Computed values

Calculations on AlCa2GeP in P21/m, No. 11 with r²SCAN yield a shear elastic modulus of 29.3 GPa, a Young's modulus E of 74.5 GPa, a lateral contraction ratio ν of 0.27, a volumetric mass density of 2.95 g/cm^3, a B of 53.7 GPa and a universal anisotropy of 0.94.
With r²SCAN, we obtain for Ga2MoNb2 in P4/mbm, No. 127 a shear elastic modulus of 93.6 GPa, a Young's modulus E of 241 GPa, a lateral contraction ratio ν of 0.29, a volumetric mass density of 8.66 g/cm^3, a B of 191 GPa and a universal anisotropy of 1.4.
With r²SCAN, we obtain for CuIn4Rh3 in I4/mmm, No. 139 a shear elastic modulus of 39.4 GPa, a Young's modulus E of 109 GPa, a lateral contraction ratio ν of 0.38, a volumetric mass density of 10.4 g/cm^3, a B of 147 GPa and a universal anisotropy of 4.0.
Calculations on BIr4Mg2Sc2 in I4/mmm, No. 139 with r²SCAN yield a shear elastic modulus of 58.3 GPa, a Young's modulus E of 156 GPa, a lateral contraction ratio ν of 0.34, a volumetric mass density of 11.2 g/cm^3, a B of 162 GPa and a universal anisotropy of 1.5.
With r2SCAN+rVV10, we obtain for BiSb2SeY4 in P2/m, No. 10 a shear elastic modulus of 42.4 GPa, a Young's modulus E of 105 GPa, a lateral contraction ratio ν of 0.24, a volumetric mass density of 6.45 g/cm^3, a B of 67.7 GPa and a universal anisotropy of 1.0.
Experiment gives Sm (P63/mmc) a density of 7.353 g/cm³ (β (hcp), 723 K). Experiment gives Sm (R-3m) a shear modulus of 19.5 GPa (CRC handbook value). Experiment gives Sm (rhombohedral, R-3m) a Young's modulus of 50 GPa and a Poisson's ratio of 0.282. Experiment gives Sm (trigonal, R-3m) a bulk modulus of 37.8 GPa. With r²SCAN, we obtain for hcp Sm a shear elastic modulus of 21.5 GPa, a Young's modulus E of 53.4 GPa, a lateral contraction ratio ν of 0.24, a volumetric mass density of 7.18 g/cm^3, a B of 34.9 GPa and a universal anisotropy of 0.04.
Calculations on Hf3Zr2 in Cmcm, No. 63 with r²SCAN yield a shear elastic modulus of 53.4 GPa, a Young's modulus E of 137 GPa, a lateral contraction ratio ν of 0.28, a volumetric mass density of 10.5 g/cm^3, a B of 104 GPa and a universal anisotropy of 0.03.
With r²SCAN, we obtain for Y5Rh4Pd in P4/mmm a shear elastic modulus of 32.7 GPa, a Young's modulus E of 89.3 GPa, a lateral contraction ratio ν of 0.37, a volumetric mass density of 7.90 g/cm^3, a B of 112 GPa and a universal anisotropy of 0.07.
With r²SCAN, we obtain for B2Co3Dy in P6/mmm, No. 191 a shear elastic modulus of 140 GPa, a Young's modulus E of 344 GPa, a lateral contraction ratio ν of 0.23, a volumetric mass density of 9.34 g/cm^3, a B of 210 GPa and a universal anisotropy of 0.08.
Calculations on MnNi3 in I4/mmm, No. 139 with r²SCAN yield a shear elastic modulus of 96.7 GPa, a Young's modulus E of 248 GPa, a lateral contraction ratio ν of 0.28, a volumetric mass density of 8.56 g/cm^3, a B of 189 GPa and a universal anisotropy of 1.3.
Calculations on CPTiV in P63mc, No. 186 with r²SCAN yield a shear elastic modulus of 156 GPa, a Young's modulus E of 376 GPa, a lateral contraction ratio ν of 0.21, a volumetric mass density of 5.02 g/cm^3, a B of 215 GPa and a universal anisotropy of 0.30.
When CaSiF6 (phase not stated) is measured, the density is 2.662 g/cm³ (290.7 K). Calculations on CaSiF6 in Fm-3m with r²SCAN yield a shear elastic modulus of 29.0 GPa, a Young's modulus E of 76.5 GPa, a lateral contraction ratio ν of 0.32, a volumetric mass density of 2.49 g/cm^3, a B of 70.0 GPa and a universal anisotropy of 6.4.